## TlHF2 (No. 140)
PBEsol results
bulk modulus B0: 32 GPa

## MnCo3 (No. 166)
MACE-MPA-0 (machine-learned potential) results
bulk modulus B0: 124 GPa

## SnPtS2Se2 (No. 12)
PET-OMat-S+D3(BJ) (machine-learned potential) results
remark: doubtful: it relaxed to a cell whose proportions differ from the given one's by over 8%
bulk modulus B0: 49 GPa

## Fe8Co (No. 139)
PBEsol results
bulk modulus B0: 210 GPa

## ZrSbSe (No. 71)
PBEsol results
bulk modulus B0: 88 GPa

## Rh3NiZn4 (No. 123)
HISS results
bulk modulus B0: 184 GPa

## chromium disilicide (No. 70)
PBEsol results
bulk modulus B0: 210 GPa
experimental value: CrSi2 (P6222): bulk modulus 172 GPa (single crystal)

## Sb4Se4TeS (C2/m)
rev-vdW-DF2 results
bulk modulus B0: 37 GPa